Au2 Cu2 Sb1 Sn1 in I4mm, (001)-plane biaxial strain: +1% | r2SCAN | DOS within ~0.2 eV of E$_F$: 0.281 states/eV per atom | mean in-plane stress (negative in compression): 0.904 GPa
MnP-type palladium monosilicide, uniaxial [001] strain of -3.6% | PET-OMat-S (machine-learned potential) | lowest optical phonon frequency at Γ (imaginary shown as negative): 77.57 cm^-1
As2 Br1 Cl1 Sr4 in P2/m, (100)-plane biaxial strain: +1% | PET-MAD-S 1.6 (machine-learned potential) | average volume per atom: 32.6 Å³ per atom
GeTe$_2$ (germanium ditelluride) in I4/mmm | r2SCAN+SOC (remark: doubtful) | DOS within ~0.2 eV of E$_F$: 0.408 states/eV per atom
Ag1 In3 Ni2 in Cmmm | PBEsol | formation energy: -0.13 eV per atom
NbRu2Mn in Fm-3m | r2SCAN (remark: doubtful: the average over energy may be far from the value at the Fermi level itself, and can even change the other way) | DOS within ~0.4 eV of E$_F$: 0.619 states/eV per atom
Au1 Cu2 S4 Sb1 in I-42m, ε = +2% along [001], all other strain components zero | PBEsol+D3(BJ) | DOS within ~0.2 eV of E$_F$: 0.182 states/eV per atom
Ag1 Cu4 Ta1 in F-43m | PBEsol | formation energy: 0.08 eV per atom
Ag2 Ga2 S1 Se1 Te2 in P1 | PBEsol | bulk modulus K: 56 GPa
Ga2 Lu1 Te6 Y1 in Cm | r2SCAN+D3(BJ)-ATM | reciprocal of the direction-averaged inverse hole effective mass: 0.350 m0 | mixing energy relative to LuGaTe$_3$ and YGaTe$_3$ in the Cmc21 structure: 0.414 meV/atom
K5 P1 S1 in P4/mmm | PBEsol | c$_{33}$: 28.11 GPa | c$_{44}$: 14.69 GPa | Poisson's ratio (Voigt–Reuss–Hill average): 0.245 | isotropic aggregate V$_P$: 4.193 km s⁻¹ | transverse sound velocity v$_t$ of the polycrystalline aggregate: 2.437 km s⁻¹ | Debye temperature Θ$_D$ from the average sound velocity: 256.2 K
BaMg3O4 in Pm-3m | r2SCAN | average volume per atom: 13.6 Å³ per atom
Al2 As3 In2 P1 in C2/m, (001)-plane biaxial strain: +2.4% | CHGNet 0.3.0 (machine-learned potential) | ΔE vs. the undeformed cell: 15.98 meV/atom | mean in-plane stress (negative in compression): 1.913 GPa
Mg3BeSe4 in P-43m | r2SCAN | average electron effective mass: 0.22 m0
Na3 S3 Se1 Ta1 in Cm | PBEsol | average electron effective mass: 1.02 m0
Ca1 O12 Pb2 Sn2 Sr3 in P1 | r2SCAN | average volume per atom: 13.8 Å³ per atom
Ir1 Mg1 Pt1 Zn1 in F-43m | MACE-MPA-0 (machine-learned potential) | isotropic aggregate V$_P$: 4.177 km s⁻¹ | transverse sound velocity v$_t$ of the polycrystalline aggregate: 2.014 km s⁻¹ | Debye temperature Θ$_D$ from the average sound velocity: 275.2 K
rhombohedral perovskite lanthanum aluminate, (10-10)-plane biaxial strain: +2.4% | r2SCAN | computed E$_g$: 4.21 eV; vs experimental value: unstrained LaAlO3 (R-3c): band gap 5.6 eV (single crystal, optical measurement)
A15 V$_3$Ge, uniaxial [110] strain of -1.2% | PBEsol+DMFT | max. long-lived d moment (PM state): 0.294 μ_B | largest instantaneous d-shell moment m$_{inst}$: 1.889 μ_B | mass enhancement factor: 1.321
Mg3 Se1 Te3 Zn1 in Pmm2 | AM05 | reciprocal of the direction-averaged inverse hole effective mass: 0.698 m0
NiAl2 in P-62m | PBEsol | ab-plane electron-phonon resistivity at 300 K: 17.43 μΩ cm | phonon resistivity ρ$_{ph}$ parallel to c at T = 300 K: 20.50 μΩ cm | λ$_e$-ph: 0.406 | mean free path of electrons at 300 K: 9.079 nm
O2 Ti3 V1 Zr2 in Imm2, uniaxial [010] strain of -2.4% | r2SCAN | average volume per atom: 14.2 Å³ per atom
B2 iron monosilicide | MS-B86bl | average volume per atom: 10.2 Å³ per atom
delafossite copper aluminum oxide in R-3m, (11-20)-plane biaxial strain: -3% | PBEsol+DMFT | max. long-lived d moment (PM state): 0.000 μ_B | largest instantaneous d-shell moment m$_{inst}$: 0.383 μ_B